{"compound": "RhVO4", "space_group": "Cmcm", "method": "HSE06", "theoretical E_g^dir [eV]": 2.36}
{"compound": "Sr2Nb2O7", "space_group": "Cmc21", "method": "r²SCAN", "total magnetic moment per atom [μB/atom]": 0.00}
{"compound": "RbCN", "space_group": "Pmmn, No. 59", "method": "r²SCAN", "atomic volume [Å³ per atom]": 26.3}
{"compound": "NaTh3PbAs3", "space_group": "Pm-3m, No. 221", "method": "r²SCAN", "density ρ [g cm⁻³]": 8.17, "formation energy with respect to competing phases [meV per atom]": 288, "E_coh [eV atom⁻¹]": 4.77, "N(E_F) [per eV per atom]": 0.28}
{"compound": "WAl3B8", "space_group": "P6/mmm, No. 191", "method": "r²SCAN", "atomic volume [Å³ per atom]": 8.5}
{"compound": "In2SiF6", "space_group": "Fm-3m, No. 225", "method": "r²SCAN", "atomic volume [Å³ per atom]": 16.7}
{"compound": "BaSrPt", "space_group": "Pnma", "method": "r²SCAN", "atomic volume [Å³ per atom]": 33.4}
{"compound": "brizziite (sodium antimonate)", "lab value": "refractive index = 1.75 (powder, commercial grade, about 95% pure), size of the birefringence = 0.21 (at 589 nm, optically negative, rotary compensator)", "method": "r²SCAN, of the electrons alone, at long wavelengths", "refractive index n": 1.761, "birefringence magnitude": 0.206}